Calculated properties

When a (010)-oriented surface of orthorhombic MgO3Zn2 (Imm2) (4.8 Å film) is calculated with HSE06@PBE, the calculated min. direct gap is 3.960 eV. Experiment gives MgO3Zn2 (alloy, P63mc) a band gap of 3.99 eV (film, optical transmission).

We ran PET-OMAD-S (machine-learned potential) on rhombohedral GeSeSnTe (R3m) and found that its elastic stiffness constant C44 is 33.11 GPa, its Poisson's ratio (Voigt–Reuss–Hill average) is 0.248, its polycrystalline longitudinal sound velocity is 3.384 km/s, its isotropic aggregate V_S is 1.957 km/s and its Debye characteristic temperature from elastic data is 217.5 K.

We ran rigid-ion Morse (force field) on the (100) surface of MgSiO3 (C2/m) (15.6 Å film) and found that its surface formation energy is 1.23 J/m².

We ran GGA-PBEsol on rhombohedral C5HfTa4 (R-3m) and found that its elastic stiffness constant C33 is 567.0 GPa, its elastic stiffness constant C44 is 264.9 GPa and its Poisson's ratio (Voigt–Reuss–Hill average) is 0.220.

We ran GGA-PBE on orthorhombic GeHfO4 (Ima2) (remark: doubtful) and found that its orientationally averaged effective hole mass (harmonic average) is 3.073 m_0.

When rhombohedral AlCuTe2 (R-3m) is calculated with r²SCAN, the DOS near E_F (about ±0.2 eV) is 0.396 states/eV per atom and the avg. Fermi velocity v_F is 5.706 10⁵ m/s.

When a neutral missing Sb atom in trigonal BaO6Sb2 (P-31m) (27-atom cell, from the pure elements) is calculated with r2SCAN+D3(BJ) (remark: doubtful: it includes the strain energy of another functional's geometry), the formation energy E_f is 13.45 eV.

When a neutral C vacancy (site 2 of 6) in HfSiC2 (P3m1) (36-atom cell) is calculated with GGA-PBEsol (remark: doubtful: the moment doesn't fit the electron count, so bands are partly filled on this k-mesh), the calculated maximum gap around the Fermi energy is 0.385 eV and the calculated ε(lowest unoccupied) − ε(highest occupied) is 0.000 eV.